According to MACE-MPA-0 (machine-learned potential), Ca2Mg4AsBi3 (space group #8) (ε_[001] = +1.2%, uniaxial) has an energy relative to the unstrained structure of 0.669 meV per atom and a tension-positive uniaxial stress of 0.620 GPa. At the PBE0@PBE level, a 2D slab of GaSe (isotropic in-plane strain of +0.75%) shows an ionization potential of 6.57 eV. According to PBE+D3(BJ), Ga8TeSe7 (space group P3m1) (+1.5% uniaxial strain along [11-20]) has a mean transverse strain ε_trans of -0.358 %. According to PBEsol, Ba2TiTaO6 (space group #123) (-1% (110) biaxial strain) has a volume per atom of 13.0 Å³/atom. According to r²SCAN, Sr2TiRuO6 (space group #87) has an average DOS within approximately ±0.2 eV of the Fermi level of 0.217 states/eV per atom, a spin polarization near the Fermi level of -100 % and a largest local spin magnetic moment μ_spin of 1.445 μ_B. According to PBEsol, HgMg3S2Se2 (space group #156) has an average electron effective mass of 0.15 m_0. At the r²SCAN level, HgZn5S4Se2 (space group #8) shows a theoretical Eg (direct) of 1.373 eV. According to r²SCAN+rVV10, Ga2PBr (space group #123) has an average DOS within approximately ±0.2 eV of the Fermi level of 0.291 states/eV per atom and a mean Fermi speed of 8.492 10⁵ m/s. At the LDA level, CuGeSb2S5 (space group #156) (-0.5% (0001) biaxial strain) shows a volume per atom of 19.3 Å³/atom. At the PBE level, cubic perovskite BaMoO3 shows a frequency of the lowest Γ-point optical mode (negative values denote imaginary frequencies) of 131.7 cm-1. At the Stillinger-Weber (force field) level, zinc-blende HgSe (space group F-43m) (-2.4% biaxial strain in the (111) plane) shows a volume per atom of 27.4 Å³/atom. Measurements on unstrained HgSe (F-43m) find a volume of 28.07 Å³/atom (diffraction). At the PBE level, Bi2TiWO8 (space group C2) (+1.2% uniaxial strain along [010]) shows a theoretical E_gap of 2.16 eV. According to r²SCAN, GaAlP2 (space group #156) (under 4 GPa) has a relative volume change of -4.034 %. According to r²SCAN, Ta2NbWRu4 (space group #99) has an average DOS within approximately ±0.2 eV of the Fermi level of 0.853 states/eV per atom. According to r²SCAN+rVV10, BN (space group #187) (+3% (0001) biaxial strain) (remark: doubtful) has a mh* (harmonic average over directions) of 0.997 m_0. At the PBEsol level, SnGe2SiO8 (space group #12) (remark: doubtful: it includes the strain energy of another functional's geometry) shows a formation energy of -1.98 eV per atom. According to PBEsol, Ba2PbZr3O9 (space group #123) (under 5 GPa) has a lattice constant a of 4.129 Å, a cell length c of 12.38 Å, a density ρ of 7.077 g/cm³, an average nearest-neighbor distance of 2.231 Å, a shortest bond length from Zr to its first coordination sphere of 2.041 Å and a longest Zr–neighbour distance in the first coordination sphere of 2.076 Å. According to MS2, CsCl-type HfRu has a theoretical E_gap of 0.00 eV. According to LDA, TaMoS4 (space group #8) (+1.5% (100) biaxial strain) has an average DOS within approximately ±0.2 eV of the Fermi level of 0.443 states/eV per atom, an energy relative to the unstrained structure of 6.470 meV per atom and a mean biaxial stress (tension positive) of 4.010 GPa. According to SevenNet-l3i5 (machine-learned potential), Ru4GeSi3 (space group #6) has an arithmetic mean of the Voigt and Reuss shear moduli of 70.27 GPa and a VRH Young's modulus of 189.2 GPa. According to SevenNet-l3i5 (machine-learned potential), TaReB4 (space group #187) has a frequency of the lowest Γ-point optical mode (negative values denote imaginary frequencies) of -197.5 cm-1. According to HSE06@PBE, K2PO3F (space group #62) has a theoretical Eg (direct) of 6.470 eV. At the PBE level, CdTe (+1% [111] uniaxial strain, lateral dimensions fixed) shows a theoretical E_gap of 0.54 eV. As measured, unstrained CdTe (F-43m) has a band gap of 1.47 eV (300 K). According to WC, VNb5N6 (space group #187) (+2% (11-20) biaxial strain) has an average DOS within approximately ±0.4 eV of the Fermi level of 0.275 states/eV per atom. According to PBE+U, Gd3La5Ir2Pb2 (space group #216) has a formation energy of -0.52 eV per atom. According to RPBE, Li2MnF6 (space group #136) (-0.8% (001) biaxial strain) has a mh* (harmonic average over directions) of 6.121 m_0 and a largest local spin magnetic moment μ_spin of 2.644 μ_B. At the LAK level, B20 FeSi shows a volume per atom of 10.9 Å³/atom. At the PBE+U level, BaYNiO4 (space group #62) shows a volume per atom of 13.5 Å³/atom. At the MACE-MPA-0 (machine-learned potential) level, Ba2Hf2O5S (space group #47) (remark: without LO-TO splitting) shows a highest-frequency Γ mode without LO–TO splitting of 712 cm-1. At the optB88-vdW level, Al3Ga3N4Sb2 (space group #38) shows a theoretical E_gap of 0.00 eV. According to PBEsol, MgB2ZrO6 (space group #148) has a lattice constant a of 4.756 Å, a cell length c of 15.09 Å, a density ρ of 3.928 g/cm³, an average nearest-neighbor distance of 1.529 Å, a shortest bond length from Zr to its first coordination sphere of 2.105 Å and a longest Zr–neighbour distance in the first coordination sphere of 2.105 Å. According to PW91, Al3As2Sb (space group #119) has a mh* (harmonic average over directions) of 0.202 m_0.